DFT results

## Co3InAlO6 (Cm)
PBE+U results
maximum spin magnetic moment on a single atom: 2.670 μB

## N₂SiZn (R3m, #160)
PET-OMat-S+D3(BJ) (machine-learned potential) results
lowest Γ-point phonon frequency excluding acoustic modes (imaginary reported as negative): 171.6 cm^-1

## PdNiTl (Pnma)
PBE results
heat of formation: 0.08 eV/atom

## NiCu2Hg (P4/mmm)
MACE-MPA-0 (machine-learned potential) results
lowest Γ-point phonon frequency excluding acoustic modes (imaginary reported as negative): 94.45 cm^-1

## InGa5Sc2N8 (P-42m), -1% uniaxial strain along [001]
GFN1-xTB (tight binding) results
volume: 11.9 A^3/atom

## Ge₆Se₅Te (Cm, #8)
HSE06@PBE results
remark: doubtful: the step to a band edge, which was taken from another method's bands, may not hold here
calculated band gap: 0.37 eV

## rocksalt HK
PET-OMAD-S (machine-learned potential) results
polycrystalline longitudinal sound velocity: 4.337 km/s
polycrystalline transverse sound velocity: 2.670 km/s
Debye temperature from elastic wave velocities: 312.9 K

## Mo2TiN3 (P2/m), on the lattice of Zr2TiN3
PBE results
average nearest-neighbour interatomic distance: 2.128 Å
⟨d⟩ from the Mo site to its 6 NNs: 2.264 Å

## SnSSe, sheet, +2.25% uniaxial strain in its plane, at right angles to a shortest lattice vector, other dimensions held
LDA results
E_vac − E_CBM: 5.74 eV

## HfZrSn2Se8, sheet, +3% biaxial strain in its plane
rSCAN results
remark: doubtful
density of states within about 0.2 eV of the Fermi energy: 0.119 states/eV per atom

## CrMoSi₂ (P2₁, #4), -2.4% isotropic strain within the (001) plane
PBEsol results
remark: doubtful
magnetic moment per atom: 0.00 μB per atom

## LaSc2RuO6 (R3)
HSE06 results
maximum spin magnetic moment on a single atom: 0.857 μB

## GeHfO₄ (Pnc2, #30)
MACE-MPA-0 (machine-learned potential) results
remark: doubtful: it relaxed to a cell whose proportions differ from the given one's by over 8%
heat of formation: -2.73 eV/atom

## MgZn3O4 (P3m1), +1% biaxial strain in the (0001) plane
HSE06@PBE results
calculated band gap: 2.87 eV
measured: MgZn3O4 (alloy, P63mc): band gap 3.83 eV (film, optical absorption)

## InN₄ScY₂ (R3m, #160), -4.5% (0001) biaxial strain, out-of-plane dimension fixed
PBEsol results
average nearest-neighbour interatomic distance: 2.265 Å
shortest In–neighbor distance in the first coordination shell: 2.266 Å
distance from In to its farthest first-shell neighbor: 2.289 Å

## GaNi2Al (Fm-3m)
LDA results
lowest Γ-point phonon frequency excluding acoustic modes (imaginary reported as negative): 168.6 cm^-1

## AsIn, -4.5% isotropic strain within the (001) plane
PBEsol results
lowest Γ-point phonon frequency excluding acoustic modes (imaginary reported as negative): 215.8 cm^-1

## CaCu5-type Co₅La
PW91 results
calculated band gap: 0.00 eV

## BaNb₃O₉Sr₂ (P-3m1, #164)
AM05 results
density of states within about 0.4 eV of the Fermi energy: 0.237 states/eV per atom
G_VRH: 95.85 GPa
Young's modulus E in the Hill approximation: 245.6 GPa
C11: 310.4 GPa
C12: 116.1 GPa
C13: 137.0 GPa

## Al₂O₆SnSr (R32, #155)
MACE-MPA-0 (machine-learned potential) results
remark: without LO-TO splitting
highest phonon wavenumber at q = 0 (without LO–TO splitting): 752 cm^-1

## In₂S₄Zn, free-standing 2D crystal, +3% uniaxial strain along the shortest lattice vector, other dimensions fixed
LDA results
remark: doubtful
work function φ: 6.73 eV

## GeInZn (F-43m, #216)
PBE results
lowest Γ-point phonon frequency excluding acoustic modes (imaginary reported as negative): 74.78 cm^-1

## SSe₃SnTi (P3m1, #156)
PBE+D3(BJ) results
heat of formation: -0.76 eV/atom

## Ti (P6/mmm)
PBEsol results
avg. Fermi velocity v_F: 2.354 10⁵ m/s

## AlN₄ScY₂ (P2/m, #10), P = 4 GPa
SevenNet-l3i5 (machine-learned potential) results
volume: 12.2 A^3/atom

## MnI2, sheet, -2% uniaxial strain along a shortest lattice vector
PBEsol results
in-plane transverse strain: 0.560 %

## LaBiAl2O6 (R32), +3.38% shear strain between [1-100] and [0001]
HSE06 results
remark: doubtful: the cells may differ in a second way, such as a distortion that only some of them made, so their differences needn't come from the stated change
calculated direct band gap: 4.250 eV

## TaNbP4 (Cm), +1.2% uniaxial strain along [100]
PBEsol results
total energy per atom referenced to zero strain: 2.332 meV per atom
applied uniaxial stress (σ > 0 for tension): 4.137 GPa

## Sc3Ga2AlN6 (Cm), at 16 GPa
r2SCAN+D3(BJ) results
average electron effective mass: 0.69 m_e

## BiLi₂NbO₆ (R-3, #148)
PW91 results
direction-averaged hole mass m_h (harmonic mean): 2.146 m_e

## ZnO (F-43m), +3% biaxial strain in the (111) plane, other dimensions held
LDA (VWN) results
calculated band gap: 0.51 eV
measured: unstrained ZnO (zinc blende, F-43m): band gap 3.27 eV

## PbScY (I4/mmm, #139)
PBE results
density of states within about 0.2 eV of the Fermi energy: 1.335 states/eV per atom
G_VRH: 34.51 GPa
Young's modulus E in the Hill approximation: 86.81 GPa
C11: 91.59 GPa
C12: 47.43 GPa
C13: 30.74 GPa